Computed values

[PBEsol] In2AsSb (Pmc21): theoretical electronic band gap = 0.0 eV [lab value: InAs0.50Sb0.50 (alloy, zinc blende, F-43m): band gap = 0.11 eV (film, 5 K, magneto-infrared transmission)]
[PET-OMAD-S (machine-learned potential)] SrLa3Rh8 (R3m), Sr_La⁰ defect (next to 1 La, 12 Rh and 3 Sr), 36-atom supercell, elemental reference states: defect formation enthalpy ΔHf = 1.3 eV
[HSE06] La2Ni4InGa3 (P-4m2), neutral La-on-Ga antisite (4-fold site), 30-atom cell: N(E) within ~0.4 eV of EF = 0.550 states/eV per atom
[HSE06] NaZnSeH (R-3m), neutral Na-on-Zn antisite, 32-atom cell: theoretical widest band gap in the vicinity of the Fermi level = 3.282 eV, theoretical electronic gap between occupied and empty levels = 0.000 eV
[HISS] Mg2Pd3Cu3 (Pmmm), V_Cu⁰ defect (next to 4 Cu, 4 Mg and 4 Pd), 32-atom supercell: N(E) within ~0.4 eV of EF = 0.186 states/eV per atom
[r2SCAN] (100)-oriented Ti2Ni2Sn surface (P42/mnm), 13.5 Å slab: WF = 3.8 eV
[HSE06] La6Ge2AsTe3 (P-1), neutral La vacancy (next to 1 As, 2 Ge and 3 Te), 36-atom cell, from the pure elements (remark: doubtful: it includes the strain energy of another functional's geometry): defect formation enthalpy ΔHf = 4.8 eV
[MACE-MPA-0 (machine-learned potential)] CoAg3TiAl3 (P2): Hill shear modulus = 20.05 GPa, modulus of elasticity (Hill average) = 56.67 GPa, maximum zone-centre vibrational frequency of the computational cell = 303.6 cm⁻¹, isotropic Poisson ratio (VRH) = 0.413, speed of sound (longitudinal, polycrystalline) = 4.466 km/s, polycrystalline shear wave velocity = 1.718 km/s